According to HSE03, orthorhombic BBaF₅ (Pmn2₁, orthorhombic) ((001) biaxial strain, ε = +1.5%) has a theoretical smallest direct gap of 9.438 eV. At the HSE06 level, orthorhombic ordered Na₀.₇₅Li₀.₂₅Se (Amm2, orthorhombic) shows a theoretical smallest direct gap of 2.412 eV. At the GGA-PBEsol level, trigonal Br₆SbSnTl (P312, trigonal) (in the unit cell of TlGeSbBr₆) shows a theoretical smallest direct gap of 1.586 eV. According to WC, BaPdO3 (P63/mmc) has a theoretical smallest direct gap of 1.760 eV. According to GW (G0W0@PBE), orthorhombic ordered GaP₀.₂₅As₀.₇₅ (Amm2, orthorhombic) has a theoretical smallest direct gap of 1.533 eV. Experimentally, GaP0.25As0.75 (alloy, F-43m) has a band gap of 1.72 eV (film, photoluminescence). At the HSE06 level, monoclinic AgAuK₂Te₂ (C2/m, monoclinic) shows a theoretical smallest direct gap of 2.074 eV and a median optical transition energy of 4.663 eV. According to HSE06, monoclinic Pb₆SSeTe₄ (Cm, monoclinic) ((100) biaxial strain, ε = -2%) has a theoretical smallest direct gap of 0.898 eV, an elastic strain energy of 8.282 meV per atom and an average of the two in-plane principal stresses (tension taken as positive) of -2.170 GPa. At the HSE06 level, rhombohedral AuC₂KN₂ (R3̄m, rhombohedral) shows a theoretical smallest direct gap of 4.856 eV and a hole effective mass (harmonic mean over directions) of 2.870 m₀. At the ωB97X level, BeCdHgSe3 (P3m1) (-0.5% biaxial strain in the (0001) plane) shows a theoretical smallest direct gap of 5.612 eV. According to MN12-SX, Cd3ZnSe3Te (Pmm2) has a theoretical smallest direct gap of 1.362 eV. According to GAM, tetragonal antimony(III) oxychloride (P4/nmm, tetragonal) (in the unit cell of GdOCl) has a theoretical smallest direct gap of 1.736 eV. At the SCAN+rVV10 level, tetragonal ordered Mg₀.₂₅Cd₀.₂₅Zn₀.₅S (I4̄2m, tetragonal) ((001) biaxial strain, ε = +1.5%) shows a theoretical smallest direct gap of 2.413 eV. At the DD-RSH-CAM level, monoclinic C₄H₄O₂ (P2₁, monoclinic) shows a theoretical smallest direct gap of 7.532 eV. According to PBE0, tetragonal CoIrSi₂Ta₂ (P4̄m2, tetragonal) has a theoretical smallest direct gap of 2.434 eV. At the HSE06 level, tetragonal BaCu₂F₂PbSe₂ (P4mm, tetragonal) shows a theoretical smallest direct gap of 2.175 eV and a median optical transition energy of 5.339 eV. At the LDA level, polar orthorhombic zirconium oxide shows a theoretical smallest direct gap of 3.921 eV. In the lab, ZrO2 (monoclinic, P21/c) shows a smallest direct gap of 5.3 eV (electron energy loss spectroscopy).